DFT (PBEsol) predicts that CrNi$_3$ (P4/mmm) has a density of states within about 0.4 eV of the Fermi energy of 1.488 states/eV per atom.
In the lab, Ti (Im-3m) shows a band gap of 0 eV (β (bcc), metallic, no gap). hybrid DFT (HSE06) predicts that Ti (Im-3m) has a computed energy band gap of 0.00 eV.
vdW-DF-cx gives Ir$_3$PtCoNi (Pm) (m/n superlattice, m = 1, n = 1) a computed energy band gap of 0.00 eV.
DFT (r2SCAN) gives CdPbAsP (I2$_1$2$_1$2$_1$) (m/n superlattice, m = 1, n = 1) a mean separation ⟨d⟩ between arsenic and its 4 closest neighbors of 2.685 Å.
DFT (r2SCAN) gives TaWCo$_8$Cu$_2$ (P$\bar{4}$m2) (m/n superlattice, m = 1, n = 1) (remark: doubtful: a missing or small moment may come from starting with too little spin, or none) a ΔH$_f$ of 0.19 eV per atom.
PET-OMAD-S (machine-learned potential) predicts that CdTi2Si (R-3m) has a volume per atom of 18.0 Å^3/atom.
SevenNet-0 (machine-learned potential) predicts that HfGa$_2$ (P6/mmm) (remark: doubtful: it relaxed to a cell whose proportions differ from the given one's by over 8%) has a ΔH$_f$ of -0.31 eV per atom.
DFT (r2SCAN) predicts that Ni$_2$C (P6$_3$/mmc) has a mass per unit volume of 7.906 g/cm³, an average nearest-neighbour interatomic distance of 1.930 Å, an a of 2.673 Å, a c of 8.787 Å and a mean separation ⟨d⟩ between carbon and its 6 closest neighbors of 1.930 Å.
hybrid DFT (HSE06) gives CdHgC2N4 (R-3m) (2 + 2 superlattice) an electron effective mass m* of 0.81 m_e.
DFT (PBEsol) predicts that Cd2MgSe2Te (Imm2) has a volume per atom of 29.6 Å^3/atom.
PET-OMat-S (machine-learned potential) predicts that CaZnP (C2/m) has a volume per atom of 21.5 Å^3/atom.
DFT (PBEsol) predicts that Nb$_4$Pt (R$\bar{3}$m) has a ΔH$_f$ of -0.20 eV per atom.
hybrid DFT (HSE06) predicts that Sc$_2$InS (P6$_3$/mmc) has a computed energy band gap of 0.00 eV.
Experiment gives CuAlO2 (R-3m) a volume of 10.04 Å³/atom (diffraction). DFT (PBEsol) predicts that delafossite cuprous aluminate (R$\bar{3}$m) has a volume per atom of 9.9 Å^3/atom.
DFT (PBEsol) predicts that Ca$_2$AgMg (P2$_1$/m) has a ΔH$_f$ of -0.18 eV per atom.
DFT (r2SCAN) gives HfZrSiGeSe$_8$ (P2) (m/n superlattice, m = 2, n = 2) a mean separation ⟨d⟩ between silicon and its 4 closest neighbors of 2.325 Å and a mean separation ⟨d⟩ between germanium and its 4 closest neighbors of 2.423 Å.
DFT (PBEsol) gives Zn$_2$C$_3$ (C2/m) an electron effective mass m* of 0.86 m_e.
In experiments on RhSbS (P213), a = 6.027 Å (pyrite type, 298 K, ordered) and the density is 7.79 g/cm³ (pyrite type, 298 K, ordered, X-ray density). hybrid DFT (HSE06) predicts that RhSbS (P213) has an a of 6.018 Å, a mass per unit volume of 7.823 g/cm³, an average nearest-neighbour interatomic distance of 2.457 Å and a mean separation ⟨d⟩ between antimony and its 4 closest neighbors of 2.550 Å.
GLLB-SC gives Mg$_4$S$_2$SeTe (P$\bar{4}$m2) an orientationally averaged effective hole mass (harmonic average) of 0.695 m_e.
rev-vdW-DF2 predicts that TaSeS (R3m) (4 + 4 superlattice) has a volume per atom of 20.6 Å^3/atom.
DFT (LDA) gives a sheet of GaAlSeS (two layers, parallel, Se over S) a bilayer E$_{bind}$ per unit area of 0.077 J m-2.
DFT (r2SCAN) gives Mg$_2$Zn$_2$S$_2$SeTe (Pm) (m/n superlattice, m = 2, n = 2) a ΔH$_f$ of -1.10 eV per atom.
DFT (PBEsol) gives TiCu4GeS6 (Cm) a volume per atom of 18.0 Å^3/atom.
DFT (PBEsol) gives WNi$_3$ (P4/mmm) a density of states within about 0.4 eV of the Fermi energy of 1.471 states/eV per atom.